1. ordered WNbGe0.5Si3.5 (Pm): MACE-MPA-0 (machine-learned potential) volume 14.2 Å³ per atom
2. ScGaN2 (P-4m2): LDA volume 12.6 Å³ per atom
3. Te (P3121), under 4 GPa pressure: PET-OMAD-S (machine-learned potential) (remark: doubtful) volume 28.8 Å³ per atom [experiment: Te (P3121) at ambient pressure: volume = 33.99 Å³/atom (diffraction)]
4. Fe3Co2Pd5 (C2/m), biaxial ε_∥ = +0.8%, (100) plane: SevenNet-l3i5 (machine-learned potential) volume 13.8 Å³ per atom
5. rutile MnO2: PET-OMat-S (machine-learned potential) (remark: not the ground state) volume 9.8 Å³ per atom [experiment: volume = 9.24 Å³/atom (diffraction)]
6. InBSb2 (R3m): PET-OMat-S (machine-learned potential) volume 25.9 Å³ per atom
7. MnCuCd2 (P4/mmm): MACE-MPA-0 (machine-learned potential) volume 17.2 Å³ per atom
8. In8As5Sb3 (Pm): GGA-PBE volume 32.2 Å³ per atom
9. ordered AlIn0.5Ga0.5O3 (R3), biaxial ε_∥ = -1%, (0001) plane: SevenNet-0 (machine-learned potential) volume 9.9 Å³ per atom
10. RuAl2 (I4/mmm), biaxial ε_∥ = +1%, (001) plane: MACE-MPA-0 (machine-learned potential) volume 14.0 Å³ per atom
11. Pb2ZrTiO6 (P4/mmm): GGA-PBEsol volume 13.1 Å³ per atom
12. ordered CdS0.875Se0.125 (P3m1), uniaxial [1-100] strain of +1.5%: LDA volume 24.5 Å³ per atom